{"formula": "cubic Ba2 O6 Ru1 Ta1", "sg": "Fm-3m", "xc": "GGA-PBEsol", "remark": "without LO-TO splitting", "maximum zone-center phonon frequency (no LO-TO splitting) [cm⁻¹]": 777}
{"formula": "In1 P1", "case": "[110]–[001] shear strain: +2.4%", "xc": "Vashishta (force field)", "remark": "without LO-TO splitting", "maximum zone-center phonon frequency (no LO-TO splitting) [cm⁻¹]": 323, "lab value": "unstrained In1 P1 (zinc blende, F-43m): highest zone-centre phonon = 302 cm⁻¹ (confocal micro-Raman)"}
{"formula": "orthorhombic ordered Si0.5Ge0.5", "sg": "Pmma", "case": "+1% biaxial (001) strain at constant perpendicular cell length", "xc": "GFN1-xTB (tight binding)", "remark": "without LO-TO splitting", "maximum zone-center phonon frequency (no LO-TO splitting) [cm⁻¹]": 415, "lab value": "Si0.5Ge0.5 (diamond-type random alloy, Fd-3m): highest zone-centre phonon = 490 cm⁻¹ (film, 300 K, Raman scattering)"}
{"formula": "tetragonal Pt1 Te1", "sg": "P42/mmc", "xc": "MACE-MPA-0 (machine-learned potential)", "remark": "without LO-TO splitting", "maximum zone-center phonon frequency (no LO-TO splitting) [cm⁻¹]": 193, "lab value": "Pt1 Te1 (R-3m): highest zone-centre phonon = 185.1 cm⁻¹ (film, Raman)"}
{"formula": "YSe", "sg": "Fm-3m", "case": "on the lattice of YTe", "xc": "r²SCAN", "remark": "without LO-TO splitting", "maximum zone-center phonon frequency (no LO-TO splitting) [cm⁻¹]": 127}
{"formula": "cubic Cs2 F6 Ni1 Tl1", "sg": "Fm-3m", "xc": "PET-OMat-S (machine-learned potential)", "remark": "without LO-TO splitting", "maximum zone-center phonon frequency (no LO-TO splitting) [cm⁻¹]": 362}
{"formula": "monoclinic Fe4 Ni5 Pt1", "sg": "P2/m", "xc": "EAM (force field)", "remark": "without LO-TO splitting", "maximum zone-center phonon frequency (no LO-TO splitting) [cm⁻¹]": 302}
{"formula": "wurtzite CdSe", "xc": "r²SCAN", "remark": "without LO-TO splitting", "maximum zone-center phonon frequency (no LO-TO splitting) [cm⁻¹]": 184}
{"formula": "cubic Au1 Cu1 Ga1 Li1", "sg": "F-43m", "xc": "PET-OMat-S (machine-learned potential)", "remark": "without LO-TO splitting", "maximum zone-center phonon frequency (no LO-TO splitting) [cm⁻¹]": 368}
{"formula": "trigonal ordered In0.5Ga0.5Sb", "sg": "P3m1", "xc": "GGA-PBE", "remark": "without LO-TO splitting", "maximum zone-center phonon frequency (no LO-TO splitting) [cm⁻¹]": 200}
{"formula": "orthorhombic Ag1 Mg1 P1", "sg": "Pnma", "case": "+3% biaxial (001) strain at constant perpendicular cell length", "xc": "CHGNet 0.3.0+D3(BJ) (machine-learned potential)", "remark": "without LO-TO splitting", "maximum zone-center phonon frequency (no LO-TO splitting) [cm⁻¹]": 264}
{"formula": "K2GeAs2", "sg": "Ibam", "xc": "GGA-PBE", "remark": "without LO-TO splitting", "maximum zone-center phonon frequency (no LO-TO splitting) [cm⁻¹]": 256}
{"formula": "hexagonal Cd2 Li1", "sg": "P6/mmm", "xc": "PET-OMat-S (machine-learned potential)", "remark": "without LO-TO splitting", "maximum zone-center phonon frequency (no LO-TO splitting) [cm⁻¹]": 188}
{"formula": "SnSiO4", "sg": "Cmmm", "case": "-3% biaxial strain in the (001) plane, other dimensions held", "xc": "GGA-PBE", "remark": "without LO-TO splitting", "maximum zone-center phonon frequency (no LO-TO splitting) [cm⁻¹]": 887}
{"formula": "rhombohedral Al1 Mg1", "sg": "R-3m", "xc": "GGA-PBE", "remark": "without LO-TO splitting", "maximum zone-center phonon frequency (no LO-TO splitting) [cm⁻¹]": 288}
{"formula": "monoclinic Ga1 N6 Sc5", "sg": "C2/m", "xc": "PET-MAD-S 1.6 (machine-learned potential)", "remark": "without LO-TO splitting", "maximum zone-center phonon frequency (no LO-TO splitting) [cm⁻¹]": 663}
{"formula": "orthorhombic ordered InSe0.5S0.5", "sg": "Pmn21", "xc": "MACE-MPA-0 (machine-learned potential)", "remark": "without LO-TO splitting", "maximum zone-center phonon frequency (no LO-TO splitting) [cm⁻¹]": 283}
{"formula": "TiNbH4", "sg": "R-3m", "xc": "PET-OMat-S (machine-learned potential)", "remark": "without LO-TO splitting", "maximum zone-center phonon frequency (no LO-TO splitting) [cm⁻¹]": 1327}
{"formula": "monoclinic Cu2 In2 S3 Se1", "sg": "C2", "xc": "PET-MAD-S 1.6+D3(BJ) (machine-learned potential)", "remark": "without LO-TO splitting", "maximum zone-center phonon frequency (no LO-TO splitting) [cm⁻¹]": 317}
{"formula": "rhombohedral Al2 Mg1 O6 Ti1", "sg": "R-3", "xc": "GGA-PBEsol", "remark": "without LO-TO splitting", "maximum zone-center phonon frequency (no LO-TO splitting) [cm⁻¹]": 754}
{"formula": "monoclinic N3 Ta1 W2", "sg": "Cm", "xc": "MACE-MPA-0 (machine-learned potential)", "remark": "without LO-TO splitting", "maximum zone-center phonon frequency (no LO-TO splitting) [cm⁻¹]": 502}
{"formula": "NiCuAl2", "sg": "P4/mmm", "case": "+3.6% biaxial strain in the (001) plane", "xc": "MACE-MPA-0 (machine-learned potential)", "remark": "without LO-TO splitting", "maximum zone-center phonon frequency (no LO-TO splitting) [cm⁻¹]": 349}
{"formula": "orthorhombic Cl2 Sr1", "sg": "Pnnm", "xc": "r²SCAN", "remark": "without LO-TO splitting", "maximum zone-center phonon frequency (no LO-TO splitting) [cm⁻¹]": 231}
{"formula": "tetragonal ordered Cd0.2Hg0.8Te", "sg": "I-4m2", "xc": "Stillinger-Weber (force field)", "remark": "without LO-TO splitting", "maximum zone-center phonon frequency (no LO-TO splitting) [cm⁻¹]": 193, "lab value": "Cd0.2Hg0.8Te (alloy, F-43m): highest zone-centre phonon = 153.7 cm⁻¹ (film, 30 K, far-infrared reflectivity)"}